PBEsol predicts that TaSiC2 [P3m1] (P3m1 order with 38% unlike pairs) has an enthalpy of formation of 0.06 eV per atom.
PBE predicts that ordered Si₀.₅Ge₀.₅O₂ [P1] (at 4 GPa) has an electron band mass of 0.67 m_e.
PBEsol predicts that Cd₂AsBr [P3m1] (-0.5% biaxial strain in the (0001) plane) (remark: without LO-TO splitting) has a highest-frequency Γ mode without LO–TO splitting of 215 cm^-1.
r²SCAN+D3(BJ) gives AgSb₂Au [Cmmm] (at 1.5 GPa) a calculated VBM–CBM gap of 0.00 eV.
Experiment gives Ru2B3 (P63/mmc) a volume of 9.36 Å³/atom (diffraction). PET-OMat-S (machine-learned potential) gives Ru₂B₃ [P6₃/mmc] a cell volume per atom of 9.5 Å^3/atom.
PBEsol gives Ba3Mn2S8 [R-3m] (remark: not the ground state) a largest local magnetic moment (spin contribution) of 1.709 μB.
WC gives ThHg₂ [P6₃/mmc] (-2.4% biaxial strain in the (10-10) plane) a density of states N(E) averaged over approximately E_F ± 0.2 eV of 0.536 states/eV per atom.
HSE06 predicts that Al₂NP [P6̄m2] has a calculated VBM–CBM gap of 1.18 eV.
As measured, InN (P63mc) at ambient pressure has a volume of 15.39 Å³/atom (diffraction). PBE+D3(BJ) predicts that w-InN (at 4.5 GPa) has a cell volume per atom of 15.2 Å^3/atom.
GLLB-SC predicts that Al₃B₄N₇ [Cm] has an electron band mass of 0.48 m_e.
PBEsol+D3(BJ) gives MgZnO2 [P-6m2] (-0.8% uniaxial strain along [0001]) a cell volume per atom of 10.9 Å^3/atom.
PBE+D3(BJ) gives Mo₂SSe₂Te [P3m1] (+6.75% shear strain between [11-20] and [0001]) (remark: without LO-TO splitting) a highest-frequency Γ mode without LO–TO splitting of 426 cm^-1.
HSE06+D4 predicts that Ga₇As₆Sb [R3m] has a calculated VBM–CBM gap of 0.46 eV.
r2SCAN gives Pb₃ZrSn₂O₉ [Cmmm] an electron band mass of 0.33 m_e.
optB88-vdW gives ZrWMo₂S₈ [Pmm2] (-2% uniaxial strain along [100]) a cell volume per atom of 19.1 Å^3/atom.
LDA predicts that RbLi2PbSe4 [I4mm] (remark: doubtful) has a density of states N(E) averaged over approximately E_F ± 0.2 eV of 0.234 states/eV per atom.